Relaxed structures from a DFT study of Nb on B's site in BP (F-43m)

They can include metastable forms and reference structures, such as a clean host or a free molecule. Learned potentials proposed many of the starting structures, and made any amorphous part.

A periodic cell (B63NbP64, charge -1, atomic moments summing to 1.8 μB), relaxed in r2SCAN with forces of up to 0.11 eV/Å left:
128
Lattice="-9.0723 0 9.0723 0 9.0723 9.0723 -9.0723 9.0723 0" pbc="T T T"
B -2.331 0.055 2.333
B -9.016 6.74 2.335
P -3.402 3.4 3.403
P -5.672 5.67 3.403
P -7.926 7.946 3.406
P -10.198 10.216 3.404
B -4.536 4.536 4.538
B -11.34 6.806 4.548
B -6.806 6.805 4.542
B -9.072 9.072 4.537
B -4.538 9.074 4.54
B -11.34 11.339 4.541
B -6.803 11.343 4.54
B -9.071 13.607 4.54
B -9.073 4.51 4.565
B -13.635 9.071 4.564
P -5.672 3.4 5.673
P -7.94 5.663 5.674
P -3.402 5.67 5.673
P -10.207 7.938 5.676
P -5.671 7.934 5.673
P -12.481 10.203 5.674
P -7.938 10.206 5.671
P -10.21 12.473 5.672
B -9.076 2.289 6.786
B -11.344 4.536 6.807
B -6.807 4.537 6.809
B -13.61 6.802 6.807
B -9.072 6.804 6.807
B -4.541 6.805 6.808
B -11.342 9.073 6.807
B -6.805 9.072 6.806
B -13.608 11.338 6.809
B -9.074 11.341 6.806
B -4.538 11.343 6.804
B -11.34 13.605 6.807
B -6.803 13.608 6.805
P -7.94 3.398 7.942
P -10.207 5.668 7.94
P -5.673 5.663 7.943
P -12.476 7.937 7.94
P -7.939 7.936 7.94
P -3.403 7.946 7.928
P -14.747 10.204 7.941
P -10.208 10.206 7.94
P -5.67 10.206 7.939
P -12.481 12.472 7.942
P -7.939 12.475 7.94
P -10.198 14.741 7.929
B -2.333 6.741 9.018
B -9.072 4.537 9.074
B -4.564 4.51 9.075
B -11.342 6.803 9.074
B -6.805 6.804 9.074
B -13.609 9.073 9.074
B -9.074 9.072 9.075
B -4.535 9.072 9.073
B -11.342 11.34 9.074
B -6.805 11.34 9.075
B -15.856 11.362 9.079
B -9.073 13.61 9.074
B -4.538 13.607 9.072
Nb -9.411 17.806 9.411
P -10.205 3.403 10.206
P -12.477 5.667 10.209
P -7.939 5.669 10.208
P -14.742 7.939 10.207
P -10.208 7.936 10.209
P -5.674 7.938 10.208
P -12.476 10.205 10.209
P -7.939 10.206 10.21
P -3.403 10.216 10.199
P -14.742 12.474 10.208
P -10.207 12.471 10.208
P -5.671 12.473 10.211
P -12.516 14.702 10.188
P -7.927 14.741 10.199
P -16.923 10.292 10.286
P -10.729 16.485 10.731
B -11.338 4.536 11.34
B -13.609 6.807 11.34
B -9.073 6.803 11.344
B -4.547 6.806 11.341
B -11.342 9.072 11.343
B -6.806 9.073 11.343
B -13.609 11.34 11.346
B -9.073 11.34 11.343
B -4.54 11.339 11.341
B -15.878 13.609 11.346
B -11.34 13.6 11.341
B -6.805 13.605 11.341
B -15.841 9.089 11.37
B -18.128 11.377 11.369
P -10.207 5.667 12.479
P -12.477 7.937 12.478
P -7.938 7.937 12.477
P -14.725 10.202 12.494
P -10.207 10.206 12.477
P -5.672 10.203 12.482
P -17.015 12.491 12.494
P -12.473 12.472 12.475
P -7.94 12.472 12.482
P -14.744 14.744 12.475
P -10.187 14.701 12.517
P -12.515 17.031 12.515
B -11.339 6.807 13.611
B -9.073 9.072 13.61
B -11.344 11.34 13.611
B -6.807 11.338 13.609
B -13.608 13.61 13.609
B -15.878 15.874 13.611
P -10.205 7.939 14.743
P -12.492 10.202 14.727
P -7.94 10.203 14.748
P -14.743 12.474 14.745
P -10.206 12.474 14.744
P -17.016 14.726 14.728
P -12.473 14.744 14.746
P -14.743 17.012 14.744
B -11.368 9.088 15.843
B -18.128 15.852 15.844
B -15.857 18.14 15.858
P -10.284 10.291 16.925
P -16.927 16.937 16.929
P -12.492 12.491 17.017
P -14.726 14.726 17.018
B -11.367 11.376 18.13
B -15.843 15.852 18.129

A periodic cell (B63NbP64, charge +1, atomic moments summing to 0.6 μB), relaxed in r2SCAN with forces of up to 0.15 eV/Å left:
128
Lattice="-9.0723 0 9.0723 0 9.0723 9.0723 -9.0723 9.0723 0" pbc="T T T"
B -4.566 4.566 0.001
B -6.86 6.86 0.025
Nb -0.575 0.586 0.533
B -4.526 2.268 2.264
B -6.796 4.528 2.272
B -2.268 4.525 2.263
B -9.049 6.71 2.347
B -4.527 6.796 2.272
B -6.707 9.046 2.349
P -3.398 3.397 3.398
P -5.666 5.666 3.403
P -7.93 7.928 3.418
P -10.189 10.188 3.423
B -6.796 2.274 4.525
B -2.27 2.27 4.533
B -9.067 4.54 4.537
B -4.533 4.533 4.534
B -6.798 6.798 4.545
B -2.273 6.796 4.524
B -9.061 9.061 4.55
B -4.539 9.068 4.538
B -4.558 0.005 4.558
B -0.005 4.559 4.559
B -11.346 6.802 4.553
B -6.803 11.347 4.554
P -5.667 3.401 5.667
P -7.938 5.67 5.674
P -3.402 5.666 5.667
P -10.209 7.937 5.68
P -5.671 7.937 5.674
P -12.475 10.204 5.673
P -7.938 10.208 5.68
P -10.205 12.474 5.673
B -9.049 2.349 6.706
B -2.35 9.047 6.704
B -4.532 2.273 6.803
B -6.798 4.54 6.801
B -2.273 4.532 6.802
B -11.35 4.557 6.801
B -13.634 6.824 6.822
B -9.07 6.806 6.806
B -4.541 6.798 6.801
B -11.342 9.075 6.809
B -6.806 9.071 6.806
B -9.075 11.342 6.809
B -4.557 11.351 6.802
B -6.824 13.634 6.822
B -6.855 0.028 6.85
B -0.029 6.855 6.851
P -7.933 3.413 7.934
P -10.21 5.68 7.937
P -5.671 5.67 7.94
P -12.479 7.944 7.945
P -7.94 7.94 7.941
P -3.414 7.931 7.933
P -14.735 10.215 7.942
P -10.209 10.208 7.943
P -5.68 10.209 7.937
P -12.475 12.475 7.942
P -7.945 12.479 7.945
P -10.216 14.735 7.942
B -6.731 2.338 9.063
B -4.538 4.539 9.072
B -9.059 4.55 9.059
B -2.337 6.732 9.063
B -11.342 6.809 9.075
B -6.805 6.806 9.071
B -13.608 9.079 9.08
B -9.074 9.075 9.074
B -4.55 9.06 9.06
B -11.343 11.343 9.076
B -6.809 11.343 9.075
B -9.079 13.608 9.08
P -10.183 3.415 10.178
P -12.473 5.668 10.204
P -7.936 5.678 10.208
P -14.728 7.934 10.217
P -10.209 7.942 10.208
P -5.678 7.936 10.208
P -12.475 10.211 10.211
P -7.942 10.208 10.208
P -3.415 10.184 10.18
P -14.712 12.515 10.214
P -10.212 12.474 10.211
P -5.669 12.473 10.204
P -12.514 14.713 10.215
P -7.935 14.728 10.217
P -16.701 10.337 10.379
P -10.333 16.71 10.369
B -6.804 4.552 11.348
B -9.075 6.808 11.339
B -4.552 6.803 11.348
B -11.343 9.076 11.341
B -6.808 9.075 11.34
B -13.605 11.348 11.348
B -9.075 11.344 11.341
B -11.347 13.605 11.348
B -18.103 11.364 11.374
B -11.364 18.104 11.372
P -10.205 5.666 12.469
P -12.475 7.938 12.473
P -7.944 7.943 12.476
P -14.706 10.213 12.52
P -10.212 10.212 12.472
P -5.667 10.204 12.47
P -17.001 12.505 12.509
P -12.484 12.484 12.48
P -7.939 12.474 12.473
P -10.213 14.706 12.519
P -14.758 14.757 12.498
P -12.504 16.999 12.507
B -6.822 6.822 13.631
B -9.08 9.079 13.602
B -11.349 11.35 13.601
B -13.62 13.62 13.618
P -10.216 7.934 14.723
P -12.524 10.216 14.704
P -7.936 10.215 14.724
P -10.215 12.523 14.704
P -14.76 12.498 14.757
P -17.031 14.779 14.779
P -12.499 14.759 14.757
P -14.779 17.03 14.778
P -10.391 10.385 16.65
P -12.518 12.518 16.998
P -14.785 14.784 17.031
P -17.132 17.13 17.123
B -11.374 11.372 18.077

A periodic cell (B26NbP27, charge +1, atomic moments summing to 0.7 μB), relaxed in r2SCAN with forces of up to 0.18 eV/Å left:
54
Lattice="-6.8043 0 6.8043 0 6.8043 6.8043 -6.8043 6.8043 0" pbc="T T T"
B -2.267 2.268 0.004
B -4.535 4.539 0.004
Nb -6.809 6.808 0.262
B -2.321 0.011 2.322
B -0.004 2.321 2.321
B -6.798 4.486 2.321
B -4.482 6.795 2.321
P -3.401 3.403 3.386
P -5.678 5.679 3.4
P -7.928 7.931 3.4
B -2.265 2.269 4.528
B -9.071 4.538 4.543
B -4.537 4.537 4.528
B -6.803 6.805 4.543
B -4.537 9.073 4.543
P -3.408 5.679 5.649
P -10.199 7.932 5.649
P -5.679 3.407 5.65
P -7.938 5.67 5.667
P -5.669 7.94 5.667
P -7.929 10.204 5.65
B -4.501 2.304 6.755
B -6.8 4.535 6.8
B -2.302 4.503 6.755
B -9.073 6.808 6.8
B -4.534 6.803 6.8
B -6.806 9.075 6.8
P -7.927 3.402 7.926
P -10.204 5.678 7.927
P -5.669 5.672 7.923
P -7.937 7.939 7.923
P -3.403 7.932 7.926
P -10.206 10.207 7.922
P -5.679 10.208 7.926
P -12.211 8.195 8.162
P -8.201 12.218 8.163
B -9.074 4.532 9.058
B -4.542 4.543 9.07
B -6.803 6.805 9.058
B -9.065 9.068 9.07
B -4.533 9.078 9.058
P -7.941 5.666 10.174
P -10.185 7.934 10.219
P -5.666 7.945 10.174
P -12.479 10.228 10.219
P -7.932 10.188 10.219
P -10.227 12.482 10.22
B -6.816 4.522 11.302
B -9.089 6.787 11.3
B -4.519 6.823 11.302
B -6.79 9.09 11.301
P -8.017 8.012 12.289
P -12.397 12.406 12.294
P -10.206 10.207 12.468

A periodic cell (B26NbP27, atomic moments summing to 1.3 μB), relaxed in r2SCAN with forces of up to 0.11 eV/Å left:
54
Lattice="-6.8043 0 6.8043 0 6.8043 6.8043 -6.8043 6.8043 0" pbc="T T T"
Nb -6.824 6.796 0.174
B -2.313 0.017 2.308
B -6.791 4.488 2.31
B -4.491 6.792 2.308
P -3.402 3.403 3.391
P -5.674 5.677 3.395
P -7.93 7.938 3.393
B -9.071 4.54 4.535
B -4.539 4.538 4.535
B -6.804 6.806 4.534
B -9.07 9.072 4.535
B -4.538 9.073 4.534
P -5.677 3.404 5.661
P -7.938 5.672 5.661
P -3.404 5.678 5.66
P -10.205 7.935 5.659
P -5.669 7.94 5.661
P -7.929 10.208 5.659
B -4.506 2.301 6.78
B -6.804 4.54 6.801
B -2.302 4.502 6.778
B -9.073 6.805 6.801
B -4.538 6.805 6.801
B -6.805 9.072 6.8
P -7.936 3.405 7.922
P -10.204 5.67 7.922
P -5.671 5.674 7.928
P -7.938 7.937 7.927
P -3.404 7.941 7.92
P -10.209 10.206 7.915
P -5.669 10.205 7.92
P -12.253 8.155 8.142
P -8.171 12.241 8.158
B -6.81 2.318 9.112
B -9.07 4.538 9.065
B -4.541 4.543 9.069
B -6.805 6.806 9.068
B -9.069 9.068 9.068
B -4.538 9.072 9.066
P -7.937 5.671 10.194
P -10.193 7.925 10.208
P -5.67 7.94 10.194
P -12.486 10.224 10.208
P -7.925 10.192 10.209
P -10.221 12.493 10.21
B -6.801 4.517 11.312
B -9.096 6.802 11.31
B -4.517 6.809 11.314
B -6.804 9.095 11.313
P -8.074 8.071 12.311
P -12.343 12.351 12.318
P -10.206 10.208 12.468
B -9.103 9.107 13.59
B -11.31 11.311 13.59

A periodic cell (B26NbP27, charge +2), relaxed in HSE06 with forces of up to 0.46 eV/Å left:
54
Lattice="-6.8043 0 6.8043 0 6.8043 6.8043 -6.8043 6.8043 0" pbc="T T T"
B -4.562 4.564 0.008
Nb -0.466 0.468 0.537
B -4.515 2.257 2.258
B -6.754 4.457 2.314
B -2.255 4.513 2.259
B -4.453 6.748 2.32
P -3.388 3.388 3.38
P -5.66 5.659 3.397
P -7.906 7.908 3.405
B -6.762 2.299 4.468
B -2.255 2.257 4.511
B -9.064 4.533 4.535
B -4.523 4.52 4.523
B -6.782 6.783 4.539
B -2.299 6.755 4.468
B -4.532 9.067 4.537
B -4.564 0.012 4.562
B -0.006 4.567 4.562
P -5.665 3.403 5.648
P -3.406 5.662 5.647
P -10.176 7.92 5.64
P -7.917 10.179 5.64
P -7.929 5.661 5.656
P -5.66 7.93 5.657
B -4.464 2.312 6.738
B -2.308 4.466 6.737
B -6.785 4.534 6.788
B -9.055 6.795 6.796
B -4.532 6.786 6.788
B -6.794 9.056 6.796
P -7.913 3.406 7.904
P -10.178 5.651 7.915
P -5.662 5.664 7.921
P -7.925 7.926 7.92
P -3.407 7.916 7.904
P -10.199 10.203 7.933
P -5.652 10.181 7.915
P -12.13 8.109 8.108
P -8.105 12.142 8.098
B -4.536 4.539 9.07
B -6.794 6.796 9.057
B -13.58 9.089 9.091
B -9.054 9.057 9.063
B -9.088 13.587 9.089
P -7.921 5.652 10.173
P -10.19 7.933 10.204
P -5.653 7.925 10.174
P -12.461 10.238 10.23
P -7.927 10.193 10.201
P -10.235 12.465 10.23
P -8.075 8.07 12.173
P -10.229 10.232 12.458
P -12.557 12.567 12.537
B -9.088 9.087 13.577

A periodic cell (B26NbP27, charge +1, net moment 1 μB), relaxed in HSE06 with forces of up to 0.25 eV/Å left:
54
Lattice="-6.8043 0 6.8043 0 6.8043 6.8043 -6.8043 6.8043 0" pbc="T T T"
Nb -0.575 0.54 0.549
B -4.494 2.248 2.246
B -6.745 4.436 2.321
B -4.453 6.759 2.322
P -3.378 3.382 3.377
P -5.649 5.649 3.395
P -7.904 7.903 3.406
B -9.065 4.534 4.533
B -4.51 4.515 4.529
B -6.775 6.777 4.536
B -9.055 9.054 4.517
B -4.579 0.002 4.576
B -0.002 4.576 4.573
P -5.653 3.388 5.648
P -3.385 5.657 5.65
P -10.185 7.922 5.648
P -7.918 10.183 5.647
P -7.926 5.659 5.655
P -5.655 7.927 5.655
B -4.469 2.302 6.769
B -6.775 4.529 6.782
B -9.055 6.794 6.797
B -4.523 6.779 6.782
B -6.79 9.053 6.797
B -9.098 11.276 6.769
P -7.909 3.401 7.889
P -10.186 5.654 7.916
P -5.655 5.659 7.918
P -7.926 7.927 7.922
P -3.387 7.905 7.887
P -10.197 10.203 7.933
P -5.643 10.178 7.915
P -12.176 8.056 8.086
P -8.052 12.147 8.112
B -9.055 4.509 9.053
B -6.789 6.793 9.053
B -13.571 9.09 9.098
B -9.055 9.058 9.068
B -11.338 11.34 9.075
B -9.088 13.557 9.104
P -7.922 5.651 10.172
P -10.192 7.928 10.204
P -5.642 7.923 10.166
P -12.47 10.241 10.231
P -7.919 10.191 10.202
P -10.244 12.472 10.242
B -9.095 6.767 11.269
B -11.338 9.072 11.337
B -6.753 9.097 11.254
P -8.069 8.096 12.145
P -10.25 10.255 12.456
P -12.596 12.598 12.571
B -9.098 9.108 13.524
B -11.391 11.392 13.605

A periodic cell (B26NbP27, charge -1, net moment 3 μB), relaxed in HSE06:
54
Lattice="-6.8043 0 6.8043 0 6.8043 6.8043 -6.8043 6.8043 0" pbc="T T T"
B -2.306 0.065 2.299
B -6.741 4.499 2.299
P -3.392 3.413 3.368
P -5.653 5.695 3.362
P -7.915 7.956 3.362
B -4.537 0.009 4.529
B -6.799 2.268 4.531
B -2.251 2.274 4.511
B -9.062 4.545 4.538
B -4.533 4.553 4.51
B -6.794 6.815 4.509
P -5.666 3.407 5.636
P -7.927 5.681 5.646
P -3.396 5.692 5.626
P -10.2 7.945 5.636
P -5.659 7.95 5.635
P -7.916 10.215 5.628
B -2.314 4.492 6.714
B -4.546 2.261 6.76
B -6.792 4.547 6.782
B -9.062 6.816 6.781
B -4.528 6.813 6.782
B -6.797 9.082 6.782
Nb -7.209 13.206 7.221
P -7.928 3.409 7.901
P -10.2 5.682 7.901
P -5.663 5.679 7.91
P -7.93 7.945 7.91
P -3.39 7.953 7.898
P -10.242 10.171 7.883
P -5.657 10.221 7.897
P -12.414 7.999 7.957
P -8.534 11.88 8.497
B -9.059 4.55 9.043
B -4.531 9.08 9.044
B -6.78 2.303 9.06
B -4.539 4.544 9.054
B -11.307 6.829 9.06
B -6.796 6.814 9.053
B -9.064 9.07 9.054
P -7.93 5.68 10.181
P -10.191 7.935 10.173
P -5.662 7.948 10.182
P -12.479 10.222 10.173
P -7.907 10.181 10.22
P -10.232 12.504 10.222
B -6.774 4.535 11.301
B -9.076 6.833 11.301
B -11.329 9.085 11.31
P -7.976 7.987 12.399
P -12.426 12.442 12.4
P -10.198 10.216 12.452
B -9.076 9.101 13.561
B -11.312 11.338 13.561

A periodic cell (B26NbP27, charge -2, net moment 2 μB), relaxed in HSE06 with forces of up to 0.11 eV/Å left:
54
Lattice="-6.8043 0 6.8043 0 6.8043 6.8043 -6.8043 6.8043 0" pbc="T T T"
B -4.542 4.541 0
B -2.3 2.301 0.069
B -4.515 2.244 2.281
B -6.782 4.546 2.279
B -2.243 4.518 2.28
B -9.058 6.767 2.304
B -4.546 6.784 2.278
B -6.764 9.061 2.304
P -3.382 3.384 3.418
P -5.654 5.655 3.409
P -7.911 7.914 3.408
B -6.703 2.317 4.52
B -2.32 6.707 4.518
B -11.307 6.767 4.545
B -6.764 11.311 4.546
B -9.051 4.53 4.564
B -4.519 4.519 4.575
B -6.784 6.786 4.564
B -9.045 9.047 4.561
B -4.527 9.056 4.564
P -5.629 3.378 5.697
P -3.378 5.632 5.697
P -7.915 5.652 5.689
P -10.194 7.921 5.687
P -5.649 7.918 5.689
P -7.919 10.196 5.686
B -6.777 4.51 6.833
B -9.053 6.789 6.83
B -4.509 6.78 6.834
B -6.786 9.056 6.829
B -11.303 9.065 6.853
B -9.064 11.304 6.852
P -10.202 5.655 7.945
P -10.178 10.179 7.947
P -5.654 10.204 7.947
P -7.917 3.369 7.955
P -5.645 5.647 7.961
P -7.92 7.923 7.961
P -3.367 7.919 7.956
P -12.426 7.951 7.975
P -7.952 12.422 7.979
B -6.784 6.787 9.107
B -9.051 9.054 9.105
B -11.311 11.314 9.103
P -7.923 5.64 10.225
P -10.227 7.887 10.197
P -5.637 7.925 10.226
P -12.466 10.185 10.223
P -7.882 10.226 10.2
P -10.181 12.469 10.224
P -8.497 8.497 11.877
P -12.44 12.443 12.443
P -10.218 10.222 12.515
Nb -7.242 7.239 13.218

A periodic cell (B26NbP27, charge -4), relaxed in HSE06 with forces of up to 0.49 eV/Å left:
54
Lattice="-6.8043 0 6.8043 0 6.8043 6.8043 -6.8043 6.8043 0" pbc="T T T"
B -4.535 4.534 0.079
B -4.563 2.289 2.279
B -6.844 4.542 2.315
B -9.032 6.799 2.255
B -4.543 6.845 2.309
B -6.8 9.034 2.253
P -3.416 3.418 3.413
P -5.683 5.684 3.41
P -7.944 7.945 3.396
B -4.492 0.09 4.501
B -6.844 2.303 4.543
B -0.088 4.488 4.5
B -9.082 4.552 4.562
B -4.552 4.558 4.568
B -6.816 6.817 4.559
B -9.08 9.082 4.572
B -4.553 9.078 4.56
P -5.682 3.399 5.68
P -7.952 5.685 5.686
P -3.39 5.685 5.682
P -10.232 7.964 5.684
P -5.685 7.952 5.686
P -7.962 10.232 5.685
B -6.813 4.543 6.829
B -9.102 6.822 6.832
B -4.539 6.815 6.829
B -6.82 9.102 6.833
B -11.344 9.088 6.85
B -9.082 11.346 6.853
P -7.949 3.39 7.944
P -12.461 7.914 7.935
P -3.387 7.95 7.944
P -10.222 10.226 7.93
P -7.903 12.459 7.939
P -10.251 5.69 7.955
P -5.681 5.683 7.961
P -7.958 7.957 7.954
P -5.688 10.254 7.955
B -9.091 4.568 9.083
B -6.821 6.825 9.108
B -9.095 9.095 9.099
B -11.351 11.35 9.095
P -7.962 5.688 10.229
P -10.22 7.943 10.222
P -5.686 7.967 10.23
P -12.526 10.174 10.184
P -7.948 10.223 10.222
P -10.175 12.525 10.184
B -9.094 6.85 11.35
P -11.906 11.901 11.859
P -7.944 7.959 12.446
P -10.203 10.2 12.516
Nb -13.165 13.156 13.124
B -9.063 9.068 13.588

A periodic cell (B26NbP27, charge -3, net moment 1 μB), relaxed in HSE06 with forces of up to 0.13 eV/Å left:
54
Lattice="-6.8043 0 6.8043 0 6.8043 6.8043 -6.8043 6.8043 0" pbc="T T T"
B -2.274 2.26 0.084
B -4.517 2.241 2.282
B -2.242 4.517 2.28
B -6.799 4.573 2.255
B -9.068 6.763 2.312
B -4.565 6.801 2.262
B -6.766 9.066 2.307
P -3.388 3.387 3.414
P -5.659 5.661 3.4
P -7.921 7.921 3.409
B -6.707 2.325 4.507
B -2.324 6.713 4.515
B -11.304 6.769 4.549
B -9.049 4.529 4.565
B -4.523 4.527 4.576
B -6.787 6.79 4.561
B -9.053 9.055 4.566
B -4.529 9.056 4.565
B -6.769 11.311 4.551
P -5.636 3.382 5.692
P -3.384 5.639 5.694
P -7.917 5.657 5.69
P -10.199 7.925 5.686
P -5.656 7.922 5.692
P -7.924 10.207 5.689
B -6.784 4.51 6.836
B -9.06 6.791 6.833
B -4.514 6.784 6.839
B -6.79 9.066 6.833
B -11.312 9.068 6.853
B -9.067 11.319 6.855
P -10.212 5.655 7.947
P -10.185 10.187 7.94
P -5.654 10.217 7.948
P -7.953 12.489 7.949
P -7.917 3.36 7.956
P -5.651 5.651 7.964
P -7.922 7.927 7.962
P -3.368 7.916 7.964
P -12.478 7.955 7.953
B -6.788 6.79 9.114
B -9.056 9.062 9.1
B -11.316 11.318 9.107
P -7.924 5.649 10.234
P -10.235 7.891 10.189
P -5.644 7.925 10.235
P -12.468 10.189 10.226
P -7.881 10.242 10.185
P -10.187 12.468 10.229
P -8.495 8.509 11.855
P -12.439 12.439 12.438
P -10.2 10.204 12.517
Nb -7.227 7.231 13.13
B -11.337 11.339 13.594

A periodic cell (B26NbP27, charge -1, net moment 1 μB), relaxed in HSE06 with forces of up to 0.19 eV/Å left:
54
Lattice="-6.8043 0 6.8043 0 6.8043 6.8043 -6.8043 6.8043 0" pbc="T T T"
B -2.346 2.308 0.041
B -4.525 2.254 2.277
B -6.778 4.535 2.29
B -2.256 4.505 2.268
B -9.075 6.77 2.312
B -4.503 6.765 2.307
B -6.785 9.025 2.272
P -3.386 3.381 3.413
P -5.645 5.648 3.41
P -7.916 7.9 3.409
B -6.692 2.322 4.527
B -2.297 6.696 4.532
B -11.327 6.785 4.548
B -9.044 9.047 4.548
B -4.535 9.043 4.548
B -6.787 11.306 4.526
B -9.052 4.532 4.556
B -4.507 4.519 4.575
B -6.779 6.777 4.555
P -5.617 3.383 5.704
P -3.374 5.631 5.705
P -7.914 5.651 5.681
P -10.181 7.919 5.677
P -5.654 7.913 5.682
P -7.919 10.187 5.678
B -6.778 4.509 6.822
B -9.05 6.783 6.822
B -4.517 6.776 6.827
B -11.253 9.088 6.84
B -6.785 9.055 6.821
B -9.058 11.296 6.845
B -4.576 11.372 6.799
P -7.927 3.364 7.926
P -10.199 5.647 7.934
P -7.916 7.919 7.949
P -5.661 10.208 7.942
P -5.65 5.645 7.954
P -3.392 7.917 7.953
P -12.295 7.963 8
P -10.156 10.188 7.958
P -7.967 12.385 8.011
B -6.787 6.786 9.097
B -9.034 9.047 9.104
B -11.317 11.312 9.092
P -7.929 5.632 10.202
P -10.197 7.884 10.211
P -5.642 7.932 10.213
P -12.469 10.171 10.197
P -7.879 10.22 10.205
P -10.204 12.463 10.229
P -8.451 8.465 11.879
P -12.515 12.497 12.43
P -10.243 10.235 12.481
Nb -7.274 7.353 13.471

A periodic cell (B26NbP27, charge +2), relaxed in DD-RSH-CAM with forces of up to 0.45 eV/Å left:
54
Lattice="-6.8043 0 6.8043 0 6.8043 6.8043 -6.8043 6.8043 0" pbc="T T T"
B -4.563 4.564 0.007
Nb -0.467 0.469 0.539
B -4.515 2.258 2.259
B -6.753 4.457 2.314
B -2.255 4.513 2.26
B -4.452 6.747 2.32
P -3.389 3.388 3.38
P -5.661 5.659 3.397
P -7.906 7.908 3.405
B -6.761 2.298 4.468
B -2.255 2.258 4.511
B -9.064 4.533 4.535
B -4.523 4.521 4.523
B -6.782 6.783 4.54
B -2.299 6.754 4.468
B -4.532 9.067 4.537
B -4.564 0.011 4.562
B -0.005 4.567 4.563
P -5.666 3.403 5.648
P -3.406 5.663 5.647
P -10.176 7.919 5.639
P -7.916 10.178 5.639
P -7.929 5.66 5.656
P -5.659 7.929 5.656
B -4.463 2.312 6.736
B -2.308 4.466 6.736
B -6.785 4.534 6.788
B -9.054 6.795 6.796
B -4.532 6.786 6.788
B -6.794 9.055 6.796
P -7.913 3.407 7.904
P -10.178 5.651 7.913
P -5.662 5.664 7.921
P -7.925 7.926 7.919
P -3.407 7.917 7.904
P -10.199 10.203 7.934
P -5.652 10.181 7.914
P -12.13 8.108 8.108
P -8.105 12.142 8.098
B -4.536 4.539 9.07
B -6.793 6.795 9.057
B -13.581 9.09 9.092
B -9.053 9.057 9.064
B -9.088 13.588 9.089
P -7.92 5.652 10.173
P -10.19 7.933 10.204
P -5.653 7.924 10.173
P -12.46 10.238 10.229
P -7.928 10.193 10.201
P -10.235 12.465 10.229
P -8.074 8.069 12.174
P -10.229 10.232 12.457
P -12.561 12.571 12.539
B -9.089 9.088 13.578

A periodic cell (B26NbP27, charge +1, net moment 1 μB), relaxed in DD-RSH-CAM with forces of up to 0.23 eV/Å left:
54
Lattice="-6.8043 0 6.8043 0 6.8043 6.8043 -6.8043 6.8043 0" pbc="T T T"
Nb -0.574 0.542 0.553
B -4.494 2.248 2.246
B -6.745 4.437 2.321
B -4.453 6.757 2.323
P -3.378 3.382 3.377
P -5.65 5.649 3.395
P -7.904 7.903 3.407
B -9.065 4.534 4.533
B -4.511 4.515 4.529
B -6.775 6.777 4.537
B -9.056 9.055 4.518
P -5.654 3.388 5.648
P -3.385 5.657 5.649
P -10.186 7.92 5.647
P -7.917 10.182 5.646
P -7.926 5.658 5.655
P -5.654 7.927 5.654
B -4.469 2.302 6.768
B -6.775 4.529 6.782
B -9.055 6.794 6.797
B -4.522 6.779 6.782
B -6.79 9.052 6.797
B -9.098 11.275 6.768
P -7.909 3.401 7.888
P -10.186 5.653 7.914
P -5.655 5.659 7.918
P -7.926 7.926 7.921
P -3.386 7.906 7.886
P -10.197 10.203 7.933
P -5.642 10.178 7.913
P -12.175 8.056 8.087
P -8.052 12.147 8.11
B -9.055 4.509 9.053
B -6.789 6.793 9.053
B -13.573 9.091 9.099
B -9.054 9.058 9.069
B -11.337 11.341 9.076
B -9.087 13.559 9.104
P -7.921 5.651 10.171
P -10.192 7.929 10.204
P -5.641 7.922 10.165
P -12.47 10.241 10.231
P -7.919 10.191 10.202
P -10.244 12.472 10.241
B -9.095 6.766 11.268
B -11.338 9.072 11.338
B -6.752 9.095 11.254
B -6.806 4.576 11.377
B -4.58 6.805 11.381
P -8.069 8.094 12.146
P -10.249 10.255 12.456
P -12.6 12.602 12.574
B -9.098 9.108 13.524
B -11.392 11.393 13.603

A periodic cell (B26NbP27, charge -1, net moment 3 μB), relaxed in DD-RSH-CAM with forces of up to 0.11 eV/Å left:
54
Lattice="-6.8043 0 6.8043 0 6.8043 6.8043 -6.8043 6.8043 0" pbc="T T T"
B -2.305 0.065 2.298
B -6.741 4.5 2.298
P -3.392 3.414 3.368
P -5.654 5.696 3.36
P -7.914 7.956 3.361
B -4.537 0.01 4.53
B -6.799 2.268 4.532
B -2.251 2.274 4.511
B -9.062 4.545 4.54
B -4.533 4.554 4.51
B -6.794 6.815 4.509
P -5.666 3.408 5.635
P -7.926 5.681 5.645
P -3.396 5.693 5.626
P -10.199 7.945 5.635
P -5.659 7.95 5.634
P -7.915 10.215 5.628
B -2.313 4.494 6.713
B -4.546 2.261 6.759
B -6.792 4.547 6.782
B -9.062 6.817 6.781
B -4.528 6.813 6.782
B -6.797 9.082 6.783
Nb -7.211 13.204 7.226
P -7.927 3.409 7.9
P -10.2 5.682 7.9
P -5.663 5.679 7.91
P -7.93 7.945 7.91
P -3.389 7.953 7.897
P -10.243 10.171 7.884
P -5.657 10.222 7.896
P -12.415 7.998 7.955
P -8.54 11.875 8.501
B -9.059 4.55 9.043
B -4.531 9.08 9.043
B -6.78 2.303 9.059
B -4.539 4.544 9.054
B -11.307 6.829 9.06
B -6.796 6.814 9.054
B -9.064 9.07 9.054
P -7.93 5.68 10.181
P -10.19 7.935 10.172
P -5.662 7.949 10.181
P -12.479 10.223 10.173
P -7.909 10.181 10.22
P -10.232 12.503 10.222
B -6.773 4.536 11.302
B -9.076 6.834 11.302
B -11.329 9.085 11.31
P -7.973 7.984 12.402
P -12.428 12.445 12.402
P -10.199 10.215 12.452
B -9.075 9.101 13.561
B -11.313 11.339 13.561
